Computed values

crystal  symmetry  case  measured  method  remark  result
Sc5Se5S  C2/m  -  -  Meep, on r2SCAN  -  365 nm extinction ratio as a wire-grid polarizer 16.4 dB; wire-grid polarizer transmittance at 365 nm 72 %
ZrAsSe(001) surface  P4/nmm  -  -  r²SCAN  -  surface energy 0.31 J/m2
Bi5LaO9  Cm  -  -  DD-r2SCANH with spin-orbit coupling  -  DD-r2SCANH minimum direct gap minus fundamental gap 0.01 eV
Mn3LiBr8  R-3m  -  -  Boltzmann equation in r2SCAN+rVV10  without scattering by electrons or spins; metallic, and in good metals electrons carry most of the heat; the lattice part leaves out scattering by electrons, so may be too high  anisotropy factor κ_lat(max)/κ_lat(min) at T = 300 K from the BTE with the r2SCAN meta-GGA 3.35; worst-direction phonon thermal conductivity kph at 300 K (Boltzmann transport, r2SCAN) 0.48 W/(m·K); orientation-averaged phonon thermal conductivity at 300 K from r²SCAN Boltzmann transport calculations 1.24 W/(m·K)
In2CS  I-42d  -  -  r²SCAN  -  net magnetization 0.00 μB/atom
Co3Tb2Ge5(101) surface  Ibam  -  -  GGA-PBEsol  -  electron work function 4.18 eV
vanadium monoxide  Pmmn  transition: Néel  -  r2SCAN+U fit to orders  -  molecular-field Néel point (fit to ordered spin states) 1169 K; Weiss temperature θ from a fit to spin-configuration energies -2249 K; magnon bandwidth W from a fit to the energies of magnetic configurations 224 meV; magnon velocity vm by energy-mapping analysis 63.3 km/s
K2CuNbS4  Fddd  -  -  AMSET without the carriers' screening of phonons (r2SCAN's bands fitted to HSE06's, with spin-orbit coupling)  -  hole mobility at 600 K (AMSET) 1 cm²/(V s); AMSET-calculated p-type power factor maximized over carrier concentration at 600 K 4.3 μW/(cm K²); AMSET thermopower at 600 K for 10¹⁹ cm⁻³ hole doping 583 μV K⁻¹; peak p-type ZT at 600 K with an assumed lattice thermal conductivity 0.23; AMSET hole mobility along the second-best axis at 600 K 0.0 cm²/(V s); polar optical phonon scattering rate of holes in the pure crystal at 600 K 794.9 per ps
sodium hexatitanate  C2/m  -  volume 12.20 Å³/atom (diffraction)  r2SCANh  -  average volume per atom 12.1 Å^3/atom
NiAs-type palladium antimonide(10-10) surface  -  -  -  r²SCAN  -  electron work function 4.68 eV
GaPr3O6  Cmc2_1  -  -  r2SCAN+rVV10  4f moments left out  net magnetization 0.00 μB/atom
orthorhombic calcium zirconate  -  -  formation enthalpy -1766.9 kJ/mol (298 K)  r2SCANh  -  ΔEf -3.62 eV per atom
hafnium oxide  Pbcn  -  HfO2 (monoclinic, P21/c): band gap 5.7 eV  HSE  -  theoretical band gap 6.48 eV
NbZr3C4  Pm-3m  -  -  r²SCAN  -  net magnetization 0.00 μB/atom
Zn2MgSe3  Imm2  -  -  strained cells' levels (r2SCAN, without spin-orbit coupling)  -  CBM deformation potential E_def 5.2 eV
Ca3Tl4O9  Cm  -  -  r2SCAN0  -  theoretical band gap 2.65 eV
BaCaAlF7  P2/c  -  volume 13.59 Å³/atom (293 K, diffraction)  r²SCAN  -  average volume per atom 13.5 Å^3/atom
V2AlC MAX phase  P63/mmc  -  -  phonons alone in r2SCAN, at 300 K  -  mean free path of conduction electrons at 300 K with the r2SCAN meta-GGA 7.0 nm
fct PtCo  -  -  PtCo (phase not stated): Young's modulus 196.13 GPa (tempered after quenching, partly ordered)  r²SCAN  -  elastic shear modulus 98 GPa; E 258 GPa
SrRh4Sb2  P42/mnm  -  -  r2SCAN+rVV10  -  plasma frequency for light polarized along a 2.49 eV; intraband plasma frequency for b-axis polarisation 2.49 eV; c-axis plasma frequency 5.13 eV; highest Drude plasma frequency along any direction 5.13 eV
Ba2CoSe3O9  P-1  -  -  r2SCAN+U  -  ΔEf -1.81 eV per atom
fergusonite yttrium niobate  -  -  -  HSE  -  HSE06 BTE lattice thermal conductivity κL in the best-conducting direction at 300 K 5.35 W/(m·K)
Ta2KSe4  Pm  -  -  r2SCAN+rVV10, from the Fermi surface  -  average unscreened plasma frequency 1.22 eV
MgBeSn2P4  I-4  -  -  r2SCAN with the gap of HSE06, with independent particles  -  highest principal refractive index n_max (1550 nm) 3.03
Al4CdSb4S  R3m  -  -  r²SCAN  -  ΔEf -0.39 eV per atom
ZrHf3O8  P2  -  -  crystal optics for second-harmonic generation (r2SCAN's bands, shifted to HSE06's gap)  -  shortest wavelength generated by phase-matched frequency doubling 360 nm; birefringence at 1064 nm 0.070; Poynting-vector walk-off ρ (optimal PM direction, λ = 1064 nm) 1.6 deg
NdNiSi3  Cmmm  -  -  r²SCAN  -  ΔEf -0.67 eV per atom
Hf2Pd  I4/mmm  -  -  r²SCAN  -  bulk modulus K 144 GPa
Nb2S  C2/m  -  -  r²SCAN  -  net magnetization 0.00 μB/atom
Ta2Bi4O11  P-1  -  -  r2SCAN+rVV10  -  ΔEf -2.15 eV per atom
Al3Ag5  Amm2  -  -  r²SCAN  -  width of the hyperbolic energy window 0.00 eV; C* value in CIELAB colour space 5; lightness L* 83; CIELAB a* -3; b* -4; smallest principal plasma frequency ħω_p 6.88 eV
SbO3H  P2_1/c  -  -  HSE  -  theoretical band gap 3.91 eV